## In₂Ga₃AlAs₆ (P3m1, trigonal)
PBEsol results
a: 4.113 Å
cell parameter along the c axis: 20.19 Å

## hafnon (HfSiO₄), (110) surface, t_film = 9.3 Å
revPBE results
remark: doubtful: it includes the strain energy of another functional's geometry
specific surface energy: 1.10 J/m²

## BaSi (Cmcm, orthorhombic)
PBEsol results
a: 4.951 Å
lattice parameter b: 11.89 Å
cell parameter along the c axis: 4.082 Å
crystal density: 4.572 g cm⁻³
average nearest-neighbor distance: 2.910 Å
shortest nearest-neighbor distance: 2.464 Å
experiment: a = 5.028, b = 11.929, c = 4.131 Å (diffraction, on the paper's own axes), density 4.433 g/cm³ (X-ray)

## MgCdTe2 (P3m1)
LDA results
calculated E_gap: 1.13 eV

## MoSi2-type Ti2Pd (I4/mmm), (100) surface, 4.6 Å film
AM05 results
remark: doubtful: it includes the strain energy of another functional's geometry
specific surface energy: 2.46 J/m²

## HfTiO4 (P21/m), (010) surface, 3.8 Å film
PBEsol results
calculated Eg^dir: 4.183 eV

## Li3Sb (Fm-3m), (110) surface, 9.3 Å film
HSEsol results
calculated E_gap: 1.48 eV
experiment: bulk Li3Sb (β, Fm-3m): band gap 1.25 eV

## Li₃PS₂Se₂ (P4̄2₁m, tetragonal), (100) surface, t_film = 15.4 Å
HSE06@PBE results
calculated E_gap: 2.84 eV

## marcasite FeTe₂, neutral native Te interstitial, 24-atom supercell
r²SCAN results
DOS within ~0.4 eV of EF: 0.487 states/eV per atom
spin polarisation near the Fermi level: 15.76 %
total magnetization of the cell: 4.544 μ_B
largest local spin magnetic moment μ_spin: 1.633 μ_B

## Sn3SiO8 (C2/m)
AM05 results
calculated E_gap: 1.37 eV

## ordered TiSi₀.₇₅Ge₀.₂₅ (P2/m, monoclinic), ε_biaxial = -1%, strain plane (001) in the ordered-cell basis
PBE results
DOS within ~0.4 eV of EF: 0.592 states/eV per atom

## NaTlGa₂Te₄ (I422, tetragonal)
PBEsol results
electron band mass: 0.18 m_0

## Ta₂ReRu (Fm3̄m, cubic), (110) surface, t_film = 4.5 Å
PBEsol results
DOS within ~0.2 eV of EF: 0.729 states/eV per atom

## AgCoAl (I4mm, tetragonal), (100) surface, t_film = 4.3 Å
RPBE results
DOS within ~0.2 eV of EF: 1.460 states/eV per atom

## Al₂NP (P4̄m2, tetragonal)
PBEsol+D3 results
remark: doubtful: it includes the strain energy of another functional's geometry
formation enthalpy: -0.89 eV atom⁻¹

## HfTiN (Cmmm, orthorhombic), substitutional Pb on the Hf site, 25% Pb doping
r²SCAN results
DOS within ~0.4 eV of EF: 0.494 states/eV per atom